Task: estimate the DFT-r2SCAN result for LiCu2PS4 in Pmn2_1, no. 31.
Answer: bulk modulus 64 GPa

Task: estimate the r2SCAN+rVV10 result for Ba2AgO2Cl2 in I4/mmm.
Answer: bulk modulus 65 GPa

Task: estimate the DFT-r2SCAN result for Sc3Bi2S in Immm.
Answer: bulk modulus 72 GPa

Q: What does r2SCAN+rVV10 give for AgC3ON3 in Pbca, no. 61?
A: The bulk modulus is 24 GPa.

Task: estimate the DFT-r2SCAN result for Ta2Al in I4/mcm, no. 140.
Answer: bulk modulus 190 GPa

Q: What does DFT-r2SCAN give for Ru3Al2Ge in P-3m1?
A: The bulk modulus is 232 GPa.

Task: estimate the DFT-r2SCAN result for ZnZrN2 in I4_1/amd, no. 141.
Answer: bulk modulus 179 GPa

Task: estimate the r2SCAN+rVV10 result for LaRhS3 in Pnma, no. 62.
Answer: bulk modulus 104 GPa

Q: What does DFT-PBEsol give for Ti2Ge3Si in C222_1, no. 20?
A: The bulk modulus is 133 GPa.

Q: What does DFT-r2SCAN give for Sr2Zn3O5 in Amm2?
A: The bulk modulus is 100 GPa.

Task: estimate the DFT-r2SCAN result for Na2SiP2 in Ibam, no. 72.
Answer: bulk modulus 35 GPa

Task: estimate the r2SCAN+rVV10 result for Cs2SeS in P2_1/c, no. 14.
Answer: bulk modulus 10 GPa

Q: What does r2SCAN+rVV10 give for BTe in P6_3/mmc, no. 194?
A: The bulk modulus is 42 GPa.

Task: estimate the DFT-r2SCAN result for Y4AlSe2 in I4/mmm.
Answer: bulk modulus 64 GPa

Q: What does DFT-r2SCAN give for Ba5Pd6 in Cmmm?
A: The bulk modulus is 38 GPa.

Q: What does r2SCAN+U give for Ba7Ca2Mn3Nb2O20 in R-3m, no. 166?
A: The bulk modulus is 94 GPa.

Task: estimate the r2SCAN+U result for CaNi8Co3(PO4)8 in P1, no. 1.
Answer: bulk modulus 103 GPa

Q: What does r2SCAN+rVV10 give for In2BiTe in P-3m1, no. 164?
A: The bulk modulus is 28 GPa.

Task: estimate the DFT-r2SCAN result for CoNi47Ge16 in I4/mmm.
Answer: bulk modulus 214 GPa

Q: What does r2SCAN+rVV10 give for Sr3N2 in Ia-3?
A: The bulk modulus is 56 GPa.

Q: What does DFT-r2SCAN give for SrGe(BO3)2 in R-3, no. 148?
A: The bulk modulus is 132 GPa.

Q: What does DFT-r2SCAN give for Lu3Os2Ga9 in Immm?
A: The bulk modulus is 121 GPa.

Q: What does DFT-r2SCAN give for Sc2Ir5SiB2 in P4/mbm, no. 127?
A: The bulk modulus is 265 GPa.

Task: estimate the DFT-r2SCAN result for MnRuP in Pnma.
Answer: bulk modulus 181 GPa
Experimentally, MnRuP (hexagonal Fe2P-type, P-62m) has a bulk modulus of 158 GPa (powder, 300 K, high-pressure synchrotron XRD).